compound	symmetry	theory	mean atomic volume [Å³/atom]	experiment
Bi<sub>2</sub>RuO<sub>7</sub>	P-1	r²SCAN+rVV10	13.4	-
YRhOsS5	C2/m	r²SCAN+rVV10	17.1	-
GeV2O7	Pnma	r²SCAN+rVV10	9.8	-
Mn<sub>3</sub>FeGe<sub>3</sub>	C2/m	r²SCAN	15.2	-
Cu<sub>25</sub>Al<sub>7</sub>	Fm-3m	r²SCAN	12.0	-
Bi<sub>2</sub>HgB<sub>8</sub>N<sub>8</sub>	R-3m	vdW-DF3-opt2	13.7	-
AlVBO5	P21/c	r²SCAN+U	10.6	-
Mo<sub>3</sub>Te<sub>5</sub>	Cm	r²SCAN+rVV10	25.8	-
calcium metasilicate (CaSiO<sub>3</sub>)	P2<sub>1</sub>/m	r²SCAN	12.4	CaSiO3 (P-1): volume 13.26 Å³/atom (diffraction)
CoAl<sub>2</sub>TiO<sub>6</sub>	R-3m	r²SCAN+U	11.1	-
LaHfSbO<sub>5</sub>	P2<sub>1</sub>/c	r²SCAN+rVV10	13.8	-
Ba<sub>2</sub>CrOsO<sub>6</sub>	P6<sub>3</sub>mc	r²SCAN	13.5	-